First-principles data

At the r²SCAN level, LiTaN2 (space group R-3m) shows an effective mass of electrons of 0.68 m_0.

At the r²SCAN level, ordered Cd0.25Zn0.75S0.5Te0.5 (space group Cmm2) (+1.5% uniaxial deformation along [001]) shows an effective mass of electrons of 0.14 m_0.

According to PBEsol, BN (boron nitride) (space group Fmm2) has an effective mass of electrons of 0.48 m_0.

At the vdW-DF-cx level, In4TeSe2S (space group P3m1) (remark: doubtful: the gap is so narrow that the bands may be inverted) shows an effective mass of electrons of 0.06 m_0.

At the revPBE+D3(BJ) level, Sr3BaHF7 (space group Amm2) shows an effective mass of electrons of 1.73 m_0.

According to PBE, HfGeO4 (hafnium germanate) (space group P2_12_12) has an effective mass of electrons of 0.45 m_0.

According to PBE, ordered CdAl0.5In1.5O4 (space group R-3m) (biaxial ε_∥ = +2.4%, (0001) plane) has an effective mass of electrons of 0.16 m_0.

According to r²SCAN+D3(BJ), TaNb2VO10 (space group Pm) (-0.75% uniaxial strain along [100]) (remark: doubtful) has an effective mass of electrons of 1.51 m_0.

At the PBE level, ordered W0.75Mo0.25O3 (space group P4) (biaxial ε_∥ = -2%, (001) plane) (remark: doubtful) shows an effective mass of electrons of 0.26 m_0.

According to PBE, thiogallate-type cadmium thioaluminate (4 GPa) has an effective mass of electrons of 0.29 m_0.

According to GLLB-SC, AlScTa2O8 (space group P2) (+3% uniaxial deformation along [001]) has an effective mass of electrons of 1.58 m_0.

At the PBEsol+D3(BJ) level, a two-dimensional structure of Sb2Te3 (antimony telluride) (strained +3% along both in-plane axes) shows an effective mass of electrons of 0.09 m_0.

At the PBE level, MgS (magnesium sulfide) (space group P6_3mc) shows an effective mass of electrons of 0.25 m_0.

At the GFN1-xTB (tight binding) level, GeSi2N4 (space group P21/m) (-0.8% biaxial strain in the (001) plane) shows an effective mass of electrons of 0.95 m_0.

According to PBEsol, ordered Mg0.4Zn0.6O (space group R3m) (4.5 GPa) has an effective mass of electrons of 0.23 m_0.

According to LDA, ScInAl2N4 (space group P3m1) has an effective mass of electrons of 0.30 m_0.

According to PBE+D3(BJ), ordered MoSSe0.5Te0.5 (space group P3m1) has an effective mass of electrons of 0.61 m_0.

At the rev-vdW-DF2 level, ordered Sn0.5Si0.5C (space group P-6m2) shows an effective mass of electrons of 0.32 m_0.

According to BLYP, NbAsO5 (space group P4/nmm) has an effective mass of electrons of 0.48 m_0.

According to PBE, Ge2N2O (space group Imm2) (-3% uniaxial deformation along [010]) has an effective mass of electrons of 0.33 m_0.

According to PBE, KLiNb2O6 (space group R3m) (-1.6% biaxial strain in the (0001) plane) has an effective mass of electrons of 1.82 m_0.

According to LDA, MgCdZn4O6 (space group P3m1) (+1.5% uniaxial strain along [1-100]) (remark: doubtful: the gap is so narrow that the bands may be inverted) has an effective mass of electrons of 0.13 m_0.

At the PBEsol level, ordered ScGa0.5Al0.5O3 (space group P-6m2) (biaxial ε_∥ = -1%, (0001) plane) shows an effective mass of electrons of 0.59 m_0.

At the GLLB-SC level, ordered Cd2PbSe0.5S2.5 (space group P3m1) (remark: doubtful) shows an effective mass of electrons of 0.28 m_0.

When unstrained GaP (zincblende, F-43m) is measured, the electron mass is 0.35 m_e. According to LDA, 2H-gallium phosphide (biaxial ε_∥ = -0.8%, (10-10) plane) has an effective mass of electrons of 0.17 m_0.

According to PBE, Zr2GeO6 (space group P-3m1) has an effective mass of electrons of 1.12 m_0.

At the RPBE level, a two-dimensional structure of Ba3ICl5 (remark: doubtful) shows an effective mass of electrons of 1.18 m_0.

According to GFN1-xTB (tight binding), GeSi2 (space group P3m1) (+1% uniaxial strain along [0001]) has an effective mass of electrons of 0.32 m_0.

In the lab, Ga2O3 (alpha (corundum, rhombohedral), R-3c) shows an electron mass of 0.316 m_e (film, along c, infrared ellipsometry). At the PBE level, alpha-gallium oxide shows an effective mass of electrons of 0.21 m_0.

At the PBE level, MgTiO3 (magnesium titanate) (space group I4/mcm) shows an effective mass of electrons of 0.81 m_0.

According to rVV10, TaNb3N4 (space group C2) (+0.75% shear strain between [100] and [001]) (remark: doubtful: the k-points may have missed a band edge, or a crossing of bands) has an effective mass of electrons of 0.51 m_0.

As measured, unstrained AlAs (F-43m) has an electron mass of 0.71 m_e (density-of-states, X minimum). According to LDA, zinc-blende aluminum arsenide (space group F-43m) (sheared by +1.5% between the [001] and [110] axes) (remark: doubtful) has an effective mass of electrons of 0.31 m_0.